{"compound": "GaInSeTe", "space_group": "R3m, no. 160", "method": "hybrid DFT (HSE06)", "calculated direct band gap [eV]": 1.176}
{"compound": "Ta2ZrSi2Ge", "space_group": "Cmmm, no. 65", "system": "at 15 GPa", "method": "DFT (r2SCAN)", "N(E) within ~0.2 eV of E_F [states/eV per atom]": 0.413}
{"compound": "GaAu4La2Sb", "space_group": "R-3m, no. 166", "system": "-1.2% biaxial strain in the (10-10) plane", "method": "PET-MAD-S 1.6 (machine-learned potential)", "average volume per atom [Å³/atom]": 24}
{"compound": "Ru2LaAs2", "space_group": "I4/mmm, no. 139", "system": "on the lattice of LaRu2Si2", "method": "DFT (r2SCAN)", "N(E) within ~0.2 eV of E_F [states/eV per atom]": 0.421}
{"compound": "ZnSnO2", "space_group": "P3m1, no. 156", "method": "DFT-PBE", "electron band mass [m_e]": 0.64}
{"compound": "half-Heusler FeTiSb", "method": "rSCAN", "remark": "doubtful", "average volume per atom [Å³/atom]": 18}
{"compound": "Al2TaTi", "space_group": "P4/mmm, no. 123", "method": "DFT-PBE", "remark": "doubtful: it includes the strain energy of another functional's geometry", "E_f [eV per atom]": -0.3}
{"compound": "Co2LaAs2", "space_group": "I4/mmm, no. 139", "system": "-1.5% biaxial strain in the (001) plane", "method": "DFT (LDA)", "average volume per atom [Å³/atom]": 16, "observed": "unstrained Co2LaAs2 (I4/mmm): volume = 17.21 Å³/atom (298 K, diffraction)"}
{"compound": "ordered HfS1.2Se0.8", "space_group": "P3m1, no. 156", "system": "+2% biaxial strain in the (0001) plane", "method": "PBE+D3(BJ)", "ΔE vs. the undeformed cell [meV/atom]": 7.698, "⟨σ_∥⟩ (tension positive) [GPa]": 2.934}
{"compound": "RuCaBaO4", "space_group": "I4mm, no. 107", "method": "DFT-PBEsol", "unit-cell edge length a [angstrom]": 3.858, "c-axis lattice parameter [angstrom]": 12.77, "ρ_calc [g/cm³]": 5.984, "mean nearest-neighbor separation [angstrom]": 2.116, "d_min(Ru–first shell) [angstrom]": 1.932, "maximum distance from Ru to its first-shell neighbors [angstrom]": 2.149}
{"compound": "CdPb3SeTe3", "space_group": "Pmmm, no. 47", "system": "-3.6% uniaxial strain along [010]", "method": "DFT-PBEsol", "maximum distance from Pb to its first-shell neighbors [angstrom]": 3.230, "strain averaged over the two transverse directions [%]": 0.267}
{"compound": "Ni2PdPtFe4", "space_group": "Pmm2, no. 25", "system": "-1.5% biaxial strain in the (100) plane", "method": "PET-OMat-S (machine-learned potential)", "average volume per atom [Å³/atom]": 12}
{"compound": "β-Cu2BaS2", "system": "+2% uniaxial strain along [100]", "method": "RPBE", "average volume per atom [Å³/atom]": 21, "observed": "unstrained Cu2BaS2 (Pnma): volume = 19.51 Å³/atom (diffraction)"}
{"compound": "alpha-SnSe", "space_group": "Pnma, no. 62", "system": "+2.4% biaxial strain in the (100) plane", "method": "rev-vdW-DF2", "average volume per atom [Å³/atom]": 28, "observed": "unstrained SnSe (Fm-3m): volume = 27.27 Å³/atom (diffraction)"}
{"compound": "NiCrBa2O6", "space_group": "P4/mmm, no. 123", "method": "PET-OMat-S (machine-learned potential)", "remark": "doubtful: it relaxed to a cell whose proportions differ from the given one's by over 8%", "compression modulus [GPa]": 103}
{"compound": "TeSe11", "space_group": "C2, no. 5", "system": "-1.2% biaxial strain in the (001) plane", "method": "PBE+D3(BJ)", "calculated energy band gap [eV]": 0.2}
{"compound": "Mg9Co2K", "space_group": "P6/mmm, no. 191", "method": "DFT-PBEsol", "remark": "doubtful", "average volume per atom [Å³/atom]": 23}
{"compound": "ordered In0.5Al0.5Sb", "space_group": "P-4m2, no. 115", "method": "PET-OMat-S+D3(BJ) (machine-learned potential)", "G_VRH [GPa]": 21.57, "Young's modulus (Voigt–Reuss–Hill average) [GPa]": 55.88, "energy per atom referenced to the P3m1 structure [meV/atom]": -7.79, "isotropic Poisson ratio (VRH)": 0.295, "estimated Vickers hardness (empirical correlation) [GPa]": 3.257, "polycrystalline P-wave velocity [km s⁻¹]": 3.849}
{"compound": "Hf4BNS2", "space_group": "P-3m1", "system": "on the lattice of Ti4BNS2", "method": "DFT-PBEsol", "mean nearest-neighbor separation [angstrom]": 2.247}
{"compound": "cubic AlLaO3", "space_group": "Pm-3m, no. 221", "system": "at 12 GPa", "method": "DFT (LDA)", "unit-cell edge length a [angstrom]": 3.685, "ρ_calc [g/cm³]": 7.100, "mean nearest-neighbor separation [angstrom]": 1.995, "d_min(La–first shell) [angstrom]": 2.605, "maximum distance from La to its first-shell neighbors [angstrom]": 2.605, "relative change in volume ΔV/V_0 [%]": -4.720, "observed": "AlLaO3 (E2_1 (perovskite type), Pm-3m) at ambient pressure: a = 3.79 Å (listed as cubic, diffraction); AlLaO3 (perovskite, R-3c) at ambient pressure: density = 6.532 g/cm³ (from unit-cell volume)"}
{"compound": "PtRh", "space_group": "R-3m, no. 166", "system": "+1.6% biaxial strain in the (0001) plane, other dimensions held", "method": "DFT-PBEsol", "mean nearest-neighbor separation [angstrom]": 2.731, "d_min(Rh–first shell) [angstrom]": 2.731, "maximum distance from Rh to its first-shell neighbors [angstrom]": 2.772}
{"compound": "WSeTe", "system": "ultrathin sheet, -1% uniaxial strain in its plane, at right angles to a shortest lattice vector", "method": "DFT-PBEsol", "unit-cell edge length a [angstrom]": 3.382, "cell length b [angstrom]": 5.765, "mean nearest-neighbor separation [angstrom]": 2.577, "thickness d from the bottommost to the topmost atom [angstrom]": 3.776, "d_min(W–first shell) [angstrom]": 2.516, "maximum distance from W to its first-shell neighbors [angstrom]": 2.709}
{"compound": "Ag6GeCrS8", "space_group": "Pm, no. 6", "system": "+2% biaxial strain in the (010) plane", "method": "DFT-PBEsol", "average volume per atom [Å³/atom]": 21}
{"compound": "SnAuMgAg", "space_group": "F-43m, no. 216", "system": "at 4.5 GPa", "method": "DFT-PBEsol", "unit-cell edge length a [angstrom]": 6.615, "ρ_calc [g/cm³]": 10.28, "mean nearest-neighbor separation [angstrom]": 2.864, "d_min(Sn–first shell) [angstrom]": 2.864, "maximum distance from Sn to its first-shell neighbors [angstrom]": 2.864, "relative change in volume ΔV/V_0 [%]": -4.542}
{"compound": "SnGe2SeTe2", "space_group": "Imm2", "method": "mBJ", "remark": "doubtful: the gap is so narrow that the bands may be inverted", "electron band mass [m_e]": 0.18}
{"compound": "MnBi2Se4", "space_group": "C2/m", "system": "-1% biaxial strain in the (001) plane", "method": "DFT-PBEsol", "unit-cell edge length a [angstrom]": 12.93, "cell length b [angstrom]": 3.981, "c-axis lattice parameter [angstrom]": 15.14, "ρ_calc [g/cm³]": 7.420, "mean nearest-neighbor separation [angstrom]": 2.681, "d_min(Mn–first shell) [angstrom]": 2.544, "observed": "MnBi2Se4 (C2/m): a = 13.357, b = 4.073, c = 15.301 Å (single crystal, 4.2 K, single-crystal neutron diffraction, on the paper's own axes)"}
{"compound": "ordered GeS0.5Se0.5", "space_group": "Pmc2_1, no. 26", "system": "+1.5% biaxial strain in the (001) plane", "method": "rev-vdW-DF2", "calculated direct band gap [eV]": 1.210, "observed": "unstrained GeS0.5Se0.5 (alloy, Pnma): smallest direct gap = 1.38 eV (polarised absorption and photoreflectance)"}
{"compound": "HfZrTiN3", "space_group": "C2/m", "system": "+1% biaxial strain in the (001) plane", "method": "PET-OMat-S (machine-learned potential)", "average volume per atom [Å³/atom]": 11}
{"compound": "Pd5Pt3", "space_group": "Cmm2, no. 35", "system": "+1% biaxial strain in the (001) plane", "method": "DFT-PBE", "calculated energy band gap [eV]": 0.0}
{"compound": "Pd3Pt4CoSi8", "space_group": "Pm, no. 6", "method": "DFT-PBEsol", "N(E) within ~0.4 eV of E_F [states/eV per atom]": 0.251}
{"compound": "SnGeSi2O8", "space_group": "Immm, no. 71", "method": "mBJ", "direction-averaged hole mass m_h (harmonic mean) [m_e]": 1.642}
{"compound": "Pb4SSeTe2", "space_group": "Pmm2, no. 25", "system": "-1.6% biaxial strain in the (010) plane", "method": "DFT (r2SCAN)", "average volume per atom [Å³/atom]": 31}